Calculated properties

At the optB88-vdW level, rhombohedral Co₃Ni₂AgIn₂ [R3m] shows an electronic DOS in a window of about ±0.2 eV centered on the Fermi energy of 1.544 states/eV per atom, a spin polarization near the Fermi level of -70.97 % and a maximum site-projected spin moment of 1.360 Bohr magnetons. According to DFT-r2SCAN, Cs2TlAlCl6 [Fm-3m] (-0.75% biaxial strain in the (111) plane) has a reciprocal of the direction-averaged inverse hole effective mass of 1.311 mₑ, a strain energy of 0.370 meV per atom and an average in-plane stress (tensile positive) of -0.190 GPa. At the MACE-MPA-0 (machine-learned potential) level, trigonal ZnSbP [P3m1] shows a formation energy from the elements of 0.11 eV atom⁻¹. At the MACE-MPA-0 (machine-learned potential) level, monoclinic Ba₂Cd₄Si₃GeO₁₄ [Pm] shows a compression modulus of 69 GPa. According to DFT-r2SCAN, monoclinic BaPd₂P₂ [C2/m] (under 3 GPa pressure) (remark: doubtful: a label or description may not fit the structure that was computed) has a lattice parameter along the a axis of 6.186 Å, a cell length b of 6.182 Å and a lattice parameter c of 10.38 Å. According to DFT-PBEsol, polar orthorhombic ZrO₂ (under biaxial strain of +3% in the (010) plane) has an electron effective mass m* of 1.20 mₑ. According to DSH, rhombohedral PbSnO₃ [R3c] has a calculated Eg of 3.30 eV. As measured, PbSnO3 (Fd-3m) has a band gap of 2.8 eV (powder, UV-vis diffuse reflectance). At the PET-OMat-S (machine-learned potential) level, orthorhombic Mn₂Rh₄NiPd [Cmmm] (remark: without LO-TO splitting) shows a highest Γ-point phonon frequency of 249 cm-1.